## trigonal AlAsIn2P2 (P3m1, no. 156), (11-20) slab, 8.2 Å thick film
SCAN results
calculated smallest direct gap: 1.763 eV

## monoclinic LiNbO3 (C2/c, no. 15), (001) slab, 4.9 Å thick film
HSEsol results
calculated smallest direct gap: 4.611 eV
expt.: bulk LiNbO3 (R3c): smallest direct gap = 3.8 eV (single crystal, optical absorption)

## Al2O3 (R-3)
HSE06@PBE results
calculated smallest direct gap: 7.489 eV
expt.: Al2O3 (α, R-3c): band gap = 8.8 eV (300 K)

## hexagonal InScSe3 (P63/mmc, no. 194), (11-20) slab, 4.3 Å thick film
DFT-PBEsol results
calculated smallest direct gap: 1.502 eV

## ilmenite-type NaNbO3
HSE06+D3(BJ) results
calculated smallest direct gap: 5.611 eV
expt.: NaNbO3 (Pbcm): smallest direct gap = 4.45 eV (295 K, spectroscopic ellipsometry)

## monoclinic HfSe4Zr (C2/m, no. 12)
DFT-PBE results
remark: doubtful: the gap is so narrow that the bands may be crossed or inverted
calculated smallest direct gap: 0.116 eV

## Li2NbBiO6 (R-3), (11-20) surface, 7.8 Å film
HSE06@PBE results
calculated smallest direct gap: 2.585 eV

## rhombohedral AlAsBSb (R3m, no. 160), (11-20) slab, 5.8 Å thick film
DFT-PBE results
remark: doubtful: the gap is so narrow that the bands may be crossed or inverted
calculated smallest direct gap: 0.087 eV

## trigonal GaSe3Y (P3m1, no. 156)
HSE06@PBE results
calculated smallest direct gap: 1.080 eV

## tetragonal ClFLi2 (P4/mmm, no. 123), (110) slab, 11.9 Å thick film
HSE06@PBE results
remark: doubtful: the cells may differ in a second way, such as a distortion that only some of them made, so their differences needn't come from the stated change
calculated smallest direct gap: 7.862 eV

## rhombohedral MgPbSeTe (R3m, no. 160), (11-20) slab, 4.3 Å thick film
DFT-HSE06 results
calculated smallest direct gap: 2.884 eV

## α-SnO (P4/nmm), sheet, 1 layer
DFT (LDA) results
calculated smallest direct gap: 3.269 eV
expt.: bulk SnO (P4/nmm): smallest direct gap = 2.5 eV

## HfTiSe4 (I41/amd), (110) surface, 12.5 Å film
DFT-PBEsol results
calculated smallest direct gap: 0.797 eV

## CaMgS2 (R-3m), (11-20) surface, 7.7 Å film
HSE06@PBE results
calculated smallest direct gap: 3.309 eV

## Bi4SSe3Te2 (C2/m), sheet, 2 layers
optB86b-vdW results
calculated smallest direct gap: 0.455 eV

## monoclinic HfS5SeSn2 (Cm, no. 8)
HSE06@PBE results
calculated smallest direct gap: 1.501 eV

## corundum-type In2O3, (0001) slab, 4.9 Å thick film
DFT-PBEsol results
calculated smallest direct gap: 1.225 eV
expt.: bulk In2O3 (cubic, Ia-3): band gap = 2.8 eV (direct)

## InAlAsSb (R3m)
HSEsol results
calculated smallest direct gap: 0.743 eV

## brucite MgH2O2 (P-3m1), sheet, 5 layers
HSE06@PBE results
calculated smallest direct gap: 5.017 eV

## YScInN3, (010) film, about 7 Å thick (on the ordered crystal's own axes), with La for the outermost Y
WC results
calculated smallest direct gap: 1.348 eV

## orthorhombic BN (Fmm2, no. 42), isolated sheet, 3L
HSE06@PBE results
calculated smallest direct gap: 5.517 eV
expt.: BN (hexagonal (layered), P63/mmc): smallest direct gap = 6.42 eV (film, 300 K, photocurrent excitation spectroscopy)

## β-AlNaO2, (010) slab, 10.6 Å thick film
DFT-PBEsol results
calculated smallest direct gap: 3.005 eV

## monoclinic AlAs3GaIn (Cm, no. 8)
HSE06@PBE results
calculated smallest direct gap: 1.027 eV

## Ga2AlP3 (Imm2), (100) surface, 5.8 Å film
DFT-PBEsol results
calculated smallest direct gap: 0.700 eV

## cubic RbBH4 (F-43m)
DFT-HSE06 results
calculated smallest direct gap: 7.468 eV

## chalcopyrite AgGaS2
DFT-r2SCAN results
calculated smallest direct gap: 1.497 eV
expt.: band gap = 2.7 eV (chalcopyrite, 298 K)

## MgZnO2 (R-3m), (11-20) surface, 4.5 Å film
DFT-PBE results
calculated smallest direct gap: 0.354 eV
expt.: MgZnO2 (alloy, P63mc): band gap = 4.5 eV (film)

## tetragonal InKTe2 (I4/mcm, no. 140), (101) slab, 8.5 Å thick film
rSCAN results
calculated smallest direct gap: 1.727 eV

## cubic GeSn (F-43m, no. 216), (110) slab, H-terminated 8.8 Å slab
DFT-r2SCAN results
calculated smallest direct gap: 0.831 eV

## tetragonal Li3PS4 (I-42m, no. 121), (100) slab, 11.1 Å thick film
DFT-PBEsol results
calculated smallest direct gap: 2.264 eV

## Ga3P2As (I-4m2), (100) surface, 5.8 Å film
HSE06@PBE results
calculated smallest direct gap: 1.418 eV

## rhombohedral CdPTe3 (R-3, no. 148), isolated sheet, 2L
rev-vdW-DF2 results
calculated smallest direct gap: 0.579 eV